Calculated properties

SevenNet-0 (machine-learned potential) run on Ti3Al (P63/mmc) finished: cell volume per atom = 17 Å3/atom; vs experiment: volume 16.72 Å³/atom (300 K, diffraction)
r2SCAN+D3(BJ) run on Ba₃O (Cmme) finished: cell volume per atom = 55 Å3/atom
non-SCC DFTB (tight binding) run on orthorhombic tridymite (SiO₂) (C222₁), +2% axial strain in the [100] direction finished: cell volume per atom = 14 Å3/atom; vs experiment: unstrained SiO2 (C2221): volume 15.08 Å³/atom (diffraction)
PBEsol run on KYSe₂ (R-3m) finished: cell volume per atom = 28 Å3/atom
HSE12 run on ZnSc₂O (R-3m) finished: cell volume per atom = 15 Å3/atom
SevenNet-l3i5 (machine-learned potential) run on brownmillerite-type Sr₂In₂O₅ finished: cell volume per atom = 16 Å3/atom; vs experiment: volume 15.46 Å³/atom (diffraction)
PET-OMat-S (machine-learned potential) run on CoPtNi2Si5 (Imm2), +1.5% biaxial strain in the (001) plane finished: cell volume per atom = 14 Å3/atom
MEAM (force field) run on Co₅Al₆ (Immm), +1.6% axial strain in the [100] direction finished: cell volume per atom = 13 Å3/atom
PBEsol run on YZrNO₂ (I2₁2₁2₁) finished: cell volume per atom = 13 Å3/atom
r2SCAN+D3(BJ) run on AsTe (Fm-3m), +1% uniaxial strain along [001] finished: cell volume per atom = 25 Å3/atom
PET-OMAD-S (machine-learned potential) run on Pb₂Sn₂STe₃ (P4/mmm) finished: cell volume per atom = 31 Å3/atom
PBEsol run on Ca₂NbO₄ (I4/mmm) finished: cell volume per atom = 13 Å3/atom
r²SCAN run on Mg₂CdGeO₄ (Cm) finished: cell volume per atom = 13 Å3/atom
HSE06 run on La₂CdZnBi₂O₂ (P-4m2) finished: cell volume per atom = 23 Å3/atom
r²SCAN run on K₄HgP₂ (R-3m) finished: cell volume per atom = 36 Å3/atom; vs experiment: volume 35.78 Å³/atom (diffraction)
r²SCAN run on VCoGe (P6₃mc) finished: cell volume per atom = 13 Å3/atom